Calculated properties

ordered Ga0.5Al0.5Sb in Pmm2
functional: DFT (PBEsol)
theoretical E_g (direct): 0.539 eV

ordered SnSe0.5Te0.5 in Cm
functional: hybrid DFT (HSE06)
theoretical E_g (direct): 1.129 eV

Na-Ba-Hg-Bi compound NaBaHgBi in F-43m, +1.5% biaxial strain in the (111) plane
functional: QSGW
theoretical E_g (direct): 1.274 eV

La1 N2 O1 Ta1 in Fmmm, +0.5% biaxial strain in the (100) plane
functional: hybrid DFT (HSE06)
theoretical E_g (direct): 1.650 eV
energy difference ΔE with respect to the unstrained lattice: 0.962 meV atom⁻¹
half-trace of the in-plane stress tensor (compression negative): 2.619 GPa
experimental value: unstrained La1 N2 O1 Ta1 (alloy, Imma): band gap = 2.0 eV (optical measurement)

B20 RuGe in P213, +0.75% uniaxial strain along [001]
functional: TASK
remark: doubtful: the gap is so narrow that the bands may be crossed or inverted
theoretical E_g (direct): 0.313 eV
experimental value: unstrained RuGe (B20 cubic, P213): band gap = 0.15 eV (ceramic, electrical resistivity)

ordered MgSe0.1S0.1Te0.8 in C222
functional: DFT (r2SCAN)
theoretical E_g (direct): 2.830 eV

ordered Sn0.5Si2.5N4 in F-43m
functional: HSEsol
theoretical E_g (direct): 4.666 eV

ordered AuAlSe0.5Te1.5 in C2
functional: hybrid DFT (HSE06)
theoretical E_g (direct): 1.150 eV